Simulation summary

1. Sm₂(OH)₃F₃ (Pm): vdW-DF-cx volume per atom 10.8 Å^3/atom
2. β-MnO₂: r2SCAN+rVV10 volume per atom 9.1 Å^3/atom [experiment: volume = 9.26 Å³/atom (diffraction)]
3. Na₃CoAl₂O₆ (C2/m): DFT (r2SCAN) volume per atom 9.3 Å^3/atom
4. MnVO₃ (Cmcm): DFT (r2SCAN) volume per atom 10.4 Å^3/atom
5. vacancy-ordered double perovskite Rb₂PdCl₆: r2SCAN+rVV10 volume per atom 26.1 Å^3/atom [experiment: volume = 27.69 Å³/atom (diffraction)]
6. Th₃Ni₂RhAl₃ (P6̄2m), spin polarisation off: DFT (r2SCAN) volume per atom 19.7 Å^3/atom
7. Li2HfIr4Al (I41/amd): DFT-PBE volume per atom 14.2 Å^3/atom
8. Li₂CoS₂ (Fdd2): DFT (r2SCAN) volume per atom 17.0 Å^3/atom
9. Mg₂BeSe₃ (Cmc2₁): r2SCAN+rVV10 volume per atom 22.7 Å^3/atom
10. Cs₈S₃ (Pm3̄m): DFT-PBE volume per atom 54.1 Å^3/atom
11. Ba₂BiTaO₆ (R3̄): r2SCANh volume per atom 15.7 Å^3/atom
12. NaCuRu₂O₆ (C2/m): r2SCAN+rVV10 volume per atom 12.6 Å^3/atom
13. HfBe₂C₂ (P3̄m1): hybrid DFT (HSE06) volume per atom 9.1 Å^3/atom
14. NaGaS2 (I-42d): r2SCAN+rVV10 volume per atom 22.3 Å^3/atom
15. Mn2CrNbO6 (R3): r2SCAN+U volume per atom 11.2 Å^3/atom
16. kesterite Ag2ZnGeS4 (I-4): DFT (r2SCAN) volume per atom 21.5 Å^3/atom